First-principles data

compound, symmetry, system, functional, result, experimental value
tetragonal HfSiO₄, I4₁md, with the lattice vectors of GeSiO₄, LDA, lowest zone-center optical phonon frequency (negative if imaginary) -153.7 cm-1; mean electronic dielectric constant ε_∞ 4.275; isotropically averaged refractive index n(λ → ∞) 2.067; n_e − n_o 0.040, unstrained HfSiO4 (phase not stated): electronic permittivity = 3.8
orthorhombic Fe₂Co₃Pt, Cmmm, -, SevenNet-0 (machine-learned potential), cell volume per atom 11.8 Å^3/atom, -
monoclinic CuGaAsCl, Cc, uniaxial strain ε = +1.5% along [010], MACE-MPA-0 (machine-learned potential), cell volume per atom 24.2 Å^3/atom, -
tetragonal Cs₂RbCl₃, I4/mmm, -, PBEsol, formation enthalpy -2.21 eV atom⁻¹, -
Sc2GaAlO6, P-6m2, "-3% biaxial strain in the (0001) plane, other dimensions held", HSE06, calculated band-gap energy 5.67 eV, -
rhombohedral NaLiTaNbO₆, R3, "-2.4% biaxial strain parallel to (0001), zero out-of-plane strain", PET-OMAD-S+D3(BJ) (machine-learned potential), strain energy 12.18 meV per atom; mean in-plane stress σ_∥ (positive = tensile) -7.903 GPa, -
tetragonal Fe₅Co₄Pd, P4/mmm, -, PBEsol, cell volume per atom 11.4 Å^3/atom, -
orthorhombic ZrO₂, Pbca, -, HSE06, calculated lowest direct bandgap 5.505 eV, "ZrO2 (monoclinic, P21/c): smallest direct gap = 5.3 eV (electron energy loss spectroscopy)"